cubic perovskite potassium magnesium hydride; r2SCAN; hydrogenic donor binding energy 87.07 meV; donor Bohr radius 9.8 Å; ε_static (point-charge screening) 8.4
orthorhombic CsCaI3 in Pnma; HSE06; calculated Eg^dir 5.15 eV
ZrMoRu2P2 in P21/m; PBEsol; magnetic moment per atom 0.0 Bohr magnetons per atom
Ti2CH in P3m1; r2SCAN; magnetic moment per atom 0.0 Bohr magnetons per atom
germanium grown at 900 °C with boron and phosphorus doping concentrations of 10^20 and 10^18.8 cm⁻³; VASP (PBEsol with hybrid band edges); log₁₀(p/cm⁻³) 19.97; base-10 logarithm of the equilibrium solubility in cm⁻³ 17.64; dopant supersaturation 0.507 eV
Cu2Zn8S9 in P3m1; r2SCAN; magnetic moment per atom 0.0 Bohr magnetons per atom
La2OsZn in Fm-3m; r²SCAN+rVV10; formation enthalpy -0.1 eV atom⁻¹
YPt2 in Fd-3m; PBE; mass density 13.97 g/cm³; energy relative to competing phases -3 meV/atom; E_coh per atom 6.18 eV atom⁻¹; density of states at the Fermi level 0.54 per eV per atom
CoRh3O6(001) surface in P21, NSP calculation; r2SCAN; ionization energy 5.0 eV
WIr3 in Pm-3m; PBE; volume per atom 15 Å³ per atom [experimental value: WIr3 (P63/mmc): volume 14.35 Å³/atom (diffraction)]
α-titanium nitride bromide; r²SCAN+D4; volume per atom 18 Å³ per atom [experimental value: volume 18.26 Å³/atom (diffraction)]
monazite-type praseodymium(III) phosphate; r2SCAN; formation enthalpy -3.2 eV atom⁻¹ [experimental value: formation enthalpy -1983 kJ/mol (powder, 298 K, oxide melt solution calorimetry)]
Mg3ZnO4 in Pm-3m, (110) surface; r2SCAN; surface formation energy 1.6 J/m2
NaTh4Ni4 in Pmmn, (001) surface, no spin; r²SCAN+rVV10; E_vac − EF 2.9 eV
NaAcTe2 in Fm-3m; r²SCAN+rVV10; volume per atom 32 Å³ per atom
MgZrIr2Sb2 in I-42d; r2SCAN; formation enthalpy -0.7 eV atom⁻¹
ScNiSi3 in Cmmm; r2SCAN; formation enthalpy -0.6 eV atom⁻¹
MgTeO3 in Pnma; HSE06; calculated Eg^dir 4.75 eV
CN on the C face of 3C-SiC(111) at −2.3% strain; PBEsol; E_graft 0.902 eV per site
layered perovskite dipotassium nickel tetrafluoride; r²SCAN+rVV10; max. atomic moment 1.68 Bohr magnetons; magnetisation μ0M 0.00 T; energy gain of the FM state over the most stable alternative spin configuration -83 meV per magnetic atom [experimental value: ordered moment 2 μB (K2NiF4 type, for Ni)]
CrBrCl2 in C2/m; r²SCAN+rVV10; mass density 3.57 g/cm³; energy relative to competing phases 1 meV/atom; E_coh per atom 3.38 eV atom⁻¹
C15 HfW2(210) surface; r2SCAN; surface formation energy 3.4 J/m2
Er5Pt3 in I4/mcm; r2SCAN; formation enthalpy -1.1 eV atom⁻¹
CaAu in Pm-3m; PBE; volume per atom 24 Å³ per atom
ThCo2GaGe in P4/nmm; r2SCAN; max. atomic moment 1.02 Bohr magnetons; magnetisation μ0M 0.00 T; abs((N_↑ − N_↓)/(N_↑ + N_↓)) at EF 0.0 %; energy gain of the FM state over the most stable alternative spin configuration -25 meV per magnetic atom
YCu4Al8 in I4/mmm, H in an interstitial position; r2SCAN; Eb of one added H atom -0.72 eV; change in cell volume induced by one extra hydrogen atom 2.5 Å^3; net cell magnetic moment change ΔM for one added H atom 0.00 Bohr magnetons
Rh3Ag layer on the (111) face of rhodium held at 100 °C; VASP (RPBE); d-band centre (εd) -1.60 eV; lowest second-layer exchange energy 0.83 eV; atop CO C-O stretch 2021 1/cm; desorption temp. 475 K; coverage of CO 0.50 ML
Hf2Tl3C in P-3m1; r²SCAN+rVV10; volume per atom 21 Å³ per atom
Yb2OsIr in Fm-3m; r²SCAN+rVV10; max. atomic moment 0.70 Bohr magnetons; magnetisation μ0M 0.26 T; abs((N_↑ − N_↓)/(N_↑ + N_↓)) at EF 66 %; energy gain of the FM state over the most stable alternative spin configuration 1 meV per magnetic atom
magnesium sulphite (MgSO3) in R-3; HSE06+D3; calculated Eg^dir 6.55 eV; mass density 2.90 g/cm³; energy relative to competing phases 179 meV/atom
TiN: the TiN(001) surface with 1 O and 2 H added, and 1 Ti removed, structure f1c886; our DFT code (PBEsol); energy relative to the initial configuration -0.61 eV
Sr2Pt in Pnma, H in an interstitial position; r2SCAN; Eb of one added H atom 0.44 eV; change in cell volume induced by one extra hydrogen atom 4.1 Å^3; net cell magnetic moment change ΔM for one added H atom 0.00 Bohr magnetons